Cd2Zn3S3Se2 (space group R3m) by LDA => ΔEf -0.70 eV atom⁻¹
Na2Sb2Te3Se (space group Pm, no. 6) by PBEsol => average volume per atom 29.4 Å³/atom
InGaNSb(11-20) (space group P3m1, no. 156), 3.9 Å thin film by PBEsol => theoretical min. direct gap 1.380 eV
fcc Cs(110), 8.1 Å thin film by PBEsol => density of states within about 0.2 eV of the Fermi energy 1.190 states/eV per atom
WMo3C4(100) (space group Imm2, no. 44), 4.3 Å thin film by PET-MAD-S 1.6 (machine-learned potential) => surface energy per unit area 3.62 J m-2
rock-salt CsCl (space group Fm-3m, no. 225), neutral H in an interstitial position, periodic cell with 32 atoms by PBEsol0 => theoretical maximum bandgap in the neighbourhood of the Fermi energy 4.779 eV, theoretical energy gap between occupied and unoccupied states 4.779 eV, net spin magnetic moment per cell 1 μ_B, max. atomic spin moment ms 0.357 μ_B; vs lab value: undoped CsCl (CsCl type, Pm-3m): band gap 8.3 eV (mostly low-temperature values)
TaPbS2 (space group P-6m2, no. 187) by PBE (remark: doubtful) => density of states within about 0.4 eV of the Fermi energy 0.308 states/eV per atom
SrPbO3 (space group Cmcm, no. 63) by MACE-MPA-0 (machine-learned potential) => compression modulus 105 GPa
PtIr(11-20) (space group R-3m, no. 166), 8.2 Å thin film by PBEsol => surface energy per unit area 2.68 J m-2
Ta2WMoC4 (space group C2), S substituting for C (next to 2 Mo, 3 Ta and 1 W), 1 in 12 by r²SCAN => density of states within about 0.4 eV of the Fermi energy 0.419 states/eV per atom
W by PBE => density of states within about 0.4 eV of the Fermi energy 0.468 states/eV per atom
In3Al2BN6 (space group P31m, no. 157) by PW91 (remark: doubtful: the cell and its end members may not have kept one structure) => InAlN2–InBN2 mixing energy (P3m1 endmembers as reference) -7.637 meV/atom
Al5B2P7 (space group Cm, no. 8), neutral vacant Al site (site 1 of 3), 28-atom cell, chemical potentials of the pure elements by r²SCAN => ΔEf 3.80 eV
MgZnO2(100) (space group Pmn21, no. 31), 9.9 Å thin film by PBE+D3(BJ) => electron affinity 3.45 eV
Li3Au (space group Fm-3m) by rSCAN => theoretical E_gap 0.00 eV
WS2 (space group P63/mmc, no. 194) by PBE+D3(BJ) => electron effective mass 0.50 m₀
rock-salt HfC (space group Fm-3m, no. 225) by PBEsol => density of states within about 0.4 eV of the Fermi energy 0.150 states/eV per atom
YNbO4 (space group P2/c, no. 13) by SevenNet-l3i5 (machine-learned potential) => ΔEf -3.08 eV atom⁻¹
InSbSeTe2 (space group R3m), sheet, 1 layer by PBE+D3(BJ) => ΔEf -0.17 eV atom⁻¹
In4YGaAl6N12 (space group P1, no. 1) by r²SCAN (remark: doubtful: it includes the strain energy of another functional's geometry) => In2GaAl3N6–In2YAl3N6 mixing energy (Cm endmembers as reference) -0.423 meV/atom
AlNO4(100) (space group I-4, no. 82), 6.9 Å thin film by PBE => surface energy per unit area -0.59 J m-2
ZrTi3Si4 (space group Pm, no. 6), neutral antisite Zr on the Ti sublattice (site 2 of 3), periodic cell with 32 atoms by revTPSS => density of states within about 0.4 eV of the Fermi energy 0.383 states/eV per atom
Sn3Si2GeC6 (space group Cm, no. 8) by PBEsol (remark: doubtful: it includes the strain energy of another functional's geometry) => SnSiC2–SnGeC2 mixing energy (R3m endmembers as reference) -3.222 meV/atom
LiPbOI (space group C2/m, no. 12), neutral vacant I site, periodic cell with 24 atoms by LAK => theoretical maximum bandgap in the neighbourhood of the Fermi energy 2.469 eV, theoretical energy gap between occupied and unoccupied states 0.000 eV
CoCuAl3(11-20) (space group P3m1, no. 156), 8.1 Å thin film by WC => density of states within about 0.2 eV of the Fermi energy 0.484 states/eV per atom
Ti5S8 (space group C2/m), Cl substituting for S (site 2 of 3), 1 in 16 by GFN1-xTB (tight binding) (remark: doubtful: it relaxed to a cell whose proportions differ from the given one's by over 8%) => density of states within about 0.4 eV of the Fermi energy 1.669 states/eV per atom
HfZrNbN3(010) (space group Imm2, no. 44), 4.5 Å thin film by PBEsol (remark: doubtful) => density of states within about 0.2 eV of the Fermi energy 0.454 states/eV per atom
RhCoAl2 (space group P4/mmm, no. 123) by r²SCAN => density of states within about 0.2 eV of the Fermi energy 0.261 states/eV per atom, ⟨vF⟩ 4.954 10⁵ m/s, degree of spin polarisation around EF 49.20 %, max. atomic spin moment ms 0.607 μ_B
AuO2 (space group I41/amd), (001) surface, 7.1 Å film by r²SCAN => density of states within about 0.2 eV of the Fermi energy 0.901 states/eV per atom
Pb5Se2Te3 (space group C2/m), (010) surface, 6.3 Å film by revPBE (remark: doubtful: it includes the strain energy of another functional's geometry) => surface energy per unit area 0.10 J m-2
Pt, film with its surfaces parallel to the (111) planes, thickness ~12 Å, Ni replacing the outermost Pt atoms by PBE => density of states within about 0.2 eV of the Fermi energy 1.887 states/eV per atom, degree of spin polarisation around EF -52.36 %, max. atomic spin moment ms 0.872 μ_B
Ga3AlO6 (space group R3, no. 146) by r²SCAN => theoretical maximum bandgap in the neighbourhood of the Fermi energy 3.695 eV, theoretical energy gap between occupied and unoccupied states 3.695 eV; vs lab value: Al0.5Ga1.5O3 (alloy, monoclinic beta, C2/m): band gap 5.15 eV (film, XPS energy loss onset)